Computed values

Q: What does DD-RSH-CAM give for MgCN2 (space group R-3m)?
A: The theoretical DD-RSH-CAM band gap is 6.82 eV.

Task: estimate the DFT (r2SCAN) result for MnCo₆Al₅ (space group P3̄m1).
Answer: density ρ 6.60 g/cm^3, energy above the convex hull of competing phases 9 meV per atom, cohesive energy per atom 4.60 eV atom⁻¹ and DOS(EF) 0.43 per eV per atom

Task: estimate the DFT (r2SCAN) result for Sc₃Sb₂Se (space group Immm).
Answer: volume per atom 23.8 A^3/atom

Task: estimate the DFT (PBEsol) result for Ti2N (space group Cmcm).
Answer: magnetic moment 0.00 μ_B/atom

Task: estimate the HSEsol result for Rb₈Li₈Mg₇RuO₁₆ (space group Cm).
Answer: magnetic moment 0.00 μ_B/atom

Task: estimate the DFT (r2SCAN) result for aluminium arsenate (space group Pbcn).
Answer: density ρ 5.30 g/cm^3, energy above the convex hull of competing phases 145 meV per atom and cohesive energy per atom 5.00 eV atom⁻¹
Experimentally, AlAsO4 (alarsite, P3121) has a density of 3.32 g/cm³.

Q: What does a search for hops corrected in HSE06 (with a learned potential, which alone relaxed some or all structures) give for Na3TlFe2O6 (space group C2/m) (remark: here with no correction for the supercell's size)?
A: The lowest barrier to long-range interstitial Cu migration with the HSE06 hybrid functional is 0.086 eV.

Task: estimate the DFT (r2SCAN) result for chrome carbide (space group Cmcm).
Answer: volume per atom 9.2 A^3/atom
In the lab, Cr3C2 (Pnma) shows a volume of 9.02 Å³/atom (diffraction).